According to r2SCAN, Pt3Nb in P6_3/mmc, no. 194 has a volume of 15.7 Å³ per atom. Experiment gives Pt3Nb (P21/m) a volume of 15.35 Å³/atom (diffraction). According to HISS+SOC, Ta2SnO6 in C2/c, no. 15 has a volume of 12.8 Å³ per atom. Measurements on Ta2SnO6 (Cc) find a volume of 12.85 Å³/atom (diffraction).